First-principles data

Crystal & Space group & System & Functional & Remark & Result & expt. \\
\hline
MgZn$_2$Te$_3$ (11$\bar{2}$0) surface & #156 & 8.7 Å film & SCAN & - & electron affinity 3.20 eV & - \\
Zr$_4$NiPd$_3$Sn$_4$ & #215 & - & PET-OMat-S (machine-learned potential) & - & G$_{VRH}$ 58.49 GPa; VRH-averaged elastic modulus E 150.5 GPa; Γ-point frequency of the computational cell's topmost phonon branch 210.6 cm-1; excess enthalpy over a mechanical mixture of F$\bar{4}$3m ZrNiSn and F$\bar{4}$3m ZrPdSn 4.505 meV per atom; VRH Poisson's ratio 0.286; polycrystalline longitudinal elastic wave velocity v$_l$ 4.952 km/s & - \\
ordered In$_{0.5}$Ga$_{0.5}$Se & #160 & freestanding sheet, 3 layers & r2SCAN meta-GGA & doubtful & valence band maximum below the vacuum level 5.96 eV & - \\
Cs$_3$HF$_2$ & #71 & - & DFT-LDA & - & Debye characteristic temperature from elastic data 175.8 K & - \\
K3P & P63/mmc & (0001) surface, 9.7 Å film & DFT (PBEsol) & - & valence band maximum below the vacuum level 2.05 eV & - \\
K$_3$Sb & #194 & - & DFT (PBEsol) & - & formation energy per atom -0.41 eV per atom & formation enthalpy -188 kJ/mol (hexagonal DO18, 298 K) \\
ordered Zr$_{0.5}$Ti$_{0.5}$Ge$_{0.5}$Si$_{1.5}$ & #5 & - & DFT (PBEsol) & - & unit-cell edge length a 4.970 Å; unit-cell parameter b 8.499 Å; length of lattice vector c 5.046 Å; volumetric mass density 5.293 g cm⁻³; average nearest-neighbor distance 2.609 Å; lattice parameter β (conventional cell) 119.4 deg & - \\
δ-TiH$_2$ & - & - & DFT (PBEsol) & doubtful: it includes the strain energy of another functional's geometry & formation energy per atom -0.59 eV per atom & formation enthalpy -144.4 kJ/mol (powder, experimental value quoted from a compilation) \\